Formula & Space group & Case & Method & Remark & Result & measured \\
\hline
Ti3IrPd2Ge2Si & Amm2 & - & SCAN & doubtful: it includes the strain energy of another functional's geometry & E_f -0.9 eV atom⁻¹ & - \\
UNCl & P4/nmm & - & OFR2 & doubtful & electronic density of states near the Fermi level (within about 0.2 eV) 1.000 states/eV per atom; spin polarization near the Fermi level 99.99 % & - \\
Y2In4O9 & Cm & biaxially strained by -1% in the (001) plane & DFT (PBEsol) & - & energy difference ΔE with respect to the unstrained lattice 2.520 meV atom⁻¹; mean in-plane stress σ∥ (positive = tensile) -2.947 GPa & - \\
NaLiZrF6 & P312 & on the lattice of NaLiTiF6 & DFT (r2SCAN) & doubtful & mh* (harmonic average over directions) 2.173 m₀ & - \\
SrBiO3 & P21/c & +3% biaxial strain in the (010) plane & r2SCAN-L & - & mh* (harmonic average over directions) 1.104 m₀; median of the optical transition energies 3.070 eV; energy difference ΔE with respect to the unstrained lattice 14.50 meV atom⁻¹; mean in-plane stress σ∥ (positive = tensile) 4.957 GPa & - \\
Pb4Hg4Se2Te3S3 & Pm & - & DFT (r2SCAN) & - & E_f -0.3 eV atom⁻¹ & - \\
PdPtNi6 & P-6m2 & spins ferromagnetic & r2SCAN-L & - & total magnetic moment per atom 0.6 μ_B/atom & - \\
Ba4P2S & Fd-3m & - & PET-OMAD-S (machine-learned potential) & - & E_f -1.2 eV atom⁻¹ & - \\
LaZrN2 & R-3m & - & DFT (PBEsol) & - & electronic density of states near the Fermi level (within about 0.2 eV) 0.267 states/eV per atom; avg. Fermi velocity vF 7.417 10⁵ m/s & - \\
VNb2S3Se3 & P3m1 & lattice fixed to that of TaNb2S3Se3 & r2SCAN+D3(BJ) & - & electronic density of states near the Fermi level (within about 0.2 eV) 0.607 states/eV per atom; spin polarization near the Fermi level 30.18 %; largest single-site spin moment (m_max) 1.352 μB & - \\
Ni7Ge & P-6m2 & biaxially strained by +2.4% in the (0001) plane & DFT (PBEsol) & - & volume per atom 11 Å3/atom & - \\
B3AlN3As & Pmm2 & - & DFT (PBEsol) & without LO-TO splitting & highest phonon wavenumber at q = 0 (without LO–TO splitting) 1132 cm-1 & - \\
GeH3Br & Cmc21 & - & MACE-MPA-0+D3(BJ) (machine-learned potential) & doubtful: it relaxed to a cell whose proportions differ from the given one's by over 8% & volume per atom 19 Å3/atom & - \\
Cd2SnS3 & Immm & - & PET-OMAD-S (machine-learned potential) & - & polycrystalline shear modulus in the Voigt-Reuss-Hill approximation 29.35 GPa; Young's modulus E in the Hill approximation 77.60 GPa; maximum zone-centre vibrational frequency of the computational cell 232.1 cm-1; VRH Poisson's ratio 0.322; longitudinal sound velocity vl (polycrystalline) 4.381 km s⁻¹; transverse wave speed cT in a polycrystalline solid 2.245 km s⁻¹ & - \\
ScIn2S4 & Imma & - & MACE-MPA-0 (machine-learned potential) & - & bulk modulus B 48 GPa & - \\
CsSr2BiO5 & Immm & - & GW (G0W0@r2SCAN) & - & calculated energy band gap 3.2 eV & - \\
FeSi-type CrGe & - & -0.75% [111] uniaxial strain & DFT (PBEsol) & - & length of lattice vector a 4.695 Å; crystal density 8.000 g/cm3; mean nearest-neighbour distance 2.377 Å; shortest Cr–X distance (X in the first shell) 2.366 Å; first-shell Cr bond distance (max.) 2.901 Å; average Poisson strain 0.196 % & unstrained CrGe (FeSi type, P213): a = 4.78 Å \\
HoPo & I4/mmm & +3% biaxial strain in the (001) plane & hybrid DFT (HSE06) & doubtful: the cells may be in different spin or electronic states, so their differences needn't come from the stated change & largest single-site spin moment (m_max) 3.049 μB & - \\
gamma-Si3N4 & Fd-3m & +1.6% [110] uniaxial strain & GFN1-xTB (tight binding) & - & volume per atom 9 Å3/atom & unstrained Si3N4 (P63/m): volume = 10.40 Å³/atom (295 K, diffraction) \\
Li7Cu & Pmmm & - & hybrid DFT (HSE06) & - & calculated energy band gap 0.0 eV & - \\
Mo5W4Al & P4/mmm & - & DFT (PBEsol) & - & lowest q = 0 optical phonon frequency ν_opt (minus sign if imaginary) 51.13 cm-1 & - \\
Ti3MoCo3Al & P-6m2 & - & vdW-DF-C09 & - & calculated energy band gap 0.0 eV & - \\
SnSi5C6 & P-4m2 & - & DFT (PBEsol) & - & second-order elastic constant C33 346.7 GPa; second-order elastic constant C44 199.4 GPa; VRH Poisson's ratio 0.190; Vickers hardness predicted by an empirical model 24.08 GPa; longitudinal sound velocity vl (polycrystalline) 10.08 km s⁻¹; transverse wave speed cT in a polycrystalline solid 6.233 km s⁻¹ & - \\
Fe2Co2In & R-3m & - & PET-OMat-S (machine-learned potential) & - & second-order elastic constant C44 55.07 GPa; VRH Poisson's ratio 0.322; longitudinal sound velocity vl (polycrystalline) 5.134 km s⁻¹; transverse wave speed cT in a polycrystalline solid 2.629 km s⁻¹; θD from elastic constants 371.7 K & - \\